At the DFT (PBEsol) level, CuAl₃As₂Se₂ [P4̄m2, tetragonal] (remark: without LO-TO splitting) shows a highest optical phonon frequency at Γ of 394 cm-1.
At the MACE-MPA-0 (machine-learned potential) level, In₂GaN₂As [P3m1, trigonal] (under +4.5% shear between [11̄00] and [112̄0]) (remark: without LO-TO splitting) shows a highest optical phonon frequency at Γ of 536 cm-1.
According to DFT (PBEsol), AgCNS [Pnnm] (+0.75% biaxial strain in the (001) plane) (remark: without LO-TO splitting) has a highest optical phonon frequency at Γ of 2146 cm-1. Experiment gives unstrained AgCNS (C2/c) a highest zone-centre phonon of 2150 cm⁻¹ (powder, Raman).
At the r2SCAN+rVV10 level, 3R graphite (C) (remark: without LO-TO splitting) shows a highest optical phonon frequency at Γ of 1594 cm-1. Experimentally, C (diamond, Fd-3m) has a highest zone-centre phonon of 1332 cm⁻¹ (single crystal, Raman).
According to vdW-DF-cx, the Ag-Pt compound AgPt [P4/nmm, tetragonal] (remark: without LO-TO splitting) has a highest optical phonon frequency at Γ of 189 cm-1.
According to PET-OMAD-S (machine-learned potential), In₆P₅As [Pmm2, orthorhombic] (remark: without LO-TO splitting) has a highest optical phonon frequency at Γ of 333 cm-1.
According to PET-OMat-S (machine-learned potential), cadmium arsenide (CdAs₂) [I4₁22, tetragonal] (uniaxial strain ∥ [110]: -0.75%) (remark: without LO-TO splitting) has a highest optical phonon frequency at Γ of 243 cm-1.
At the r2SCAN meta-GGA level, HgSb2Se2Cl2 [C2/m] (+2.4% biaxial strain in the (001) plane) (remark: without LO-TO splitting) shows a highest optical phonon frequency at Γ of 215 cm-1.
According to DFT (PBEsol), ordered TiPtGe₀.₇₅Si₀.₂₅ [Amm2, orthorhombic] (remark: without LO-TO splitting) has a highest optical phonon frequency at Γ of 330 cm-1.
At the EAM (force field) level, the Pt-Au compound Pt₂Au₃ [R3̄m, rhombohedral] (biaxial ε_∥ = +2%, (0001) plane) (remark: without LO-TO splitting) shows a highest optical phonon frequency at Γ of 157 cm-1.
According to r2SCAN+rVV10, NbSnSeTe₃ [P3m1, trigonal] (remark: without LO-TO splitting) has a highest optical phonon frequency at Γ of 267 cm-1.
At the DFT (PBEsol) level, potassium strontium cadmium sulfide (K₂SrCd₂S₄) [C2/m, monoclinic] (constrained to the K₂SrZn₂S₄ lattice) (remark: without LO-TO splitting) shows a highest optical phonon frequency at Γ of 321 cm-1.
According to WC, K3Ta2BiO9 [P-3m1] (remark: without LO-TO splitting) has a highest optical phonon frequency at Γ of 879 cm-1.
According to HISS, the Nb-V-W compound NbVW [P3̄m1, trigonal] (remark: doubtful: it relaxed to a cell whose proportions differ from the given one's by over 8%; without LO-TO splitting) has a highest optical phonon frequency at Γ of 297 cm-1.
According to r2SCAN meta-GGA, Sc2TeS [R3m] (+1% biaxial strain in the (11-20) plane) (remark: without LO-TO splitting) has a highest optical phonon frequency at Γ of 327 cm-1.
At the DFT (PBEsol) level, the Ta-Cr-Mo compound Ta₃CrMo₂ [P4/mmm, tetragonal] (constrained to the Ta₃WMo₂ lattice) (remark: without LO-TO splitting) shows a highest optical phonon frequency at Γ of 247 cm-1.
According to HSE12s, the Y-Zn-Al compound Y₂ZnAl [P4/mmm, tetragonal] (remark: without LO-TO splitting) has a highest optical phonon frequency at Γ of 237 cm-1.
According to rVV10, NS₂O [P1̄, triclinic] (external pressure of 4 GPa) (remark: without LO-TO splitting) has a highest optical phonon frequency at Γ of 1098 cm-1.
At the DFT (PBEsol) level, RbInSe [Cmcm] (remark: without LO-TO splitting) shows a highest optical phonon frequency at Γ of 179 cm-1.
According to MACE-MPA-0 (machine-learned potential), copper sulfide (Cu₃S₂) [R32, rhombohedral] (constrained to the Pd₃S₂ lattice) (remark: without LO-TO splitting) has a highest optical phonon frequency at Γ of 234 cm-1.
According to DFT (PBEsol), Zr3N2 [R-3m] (at 4.5 GPa) (remark: without LO-TO splitting) has a highest optical phonon frequency at Γ of 511 cm-1.
According to DFT (PBEsol), Ta4NbN5 [P-6m2] (remark: without LO-TO splitting) has a highest optical phonon frequency at Γ of 628 cm-1.
According to HSE06 hybrid DFT, cesium sodium cadmium oxide (CsNaCdO₂) [C2/m, monoclinic] (remark: without LO-TO splitting) has a highest optical phonon frequency at Γ of 462 cm-1.
According to r2SCAN meta-GGA, Mg3BeSeTe3 [Pmm2] (remark: without LO-TO splitting) has a highest optical phonon frequency at Γ of 429 cm-1.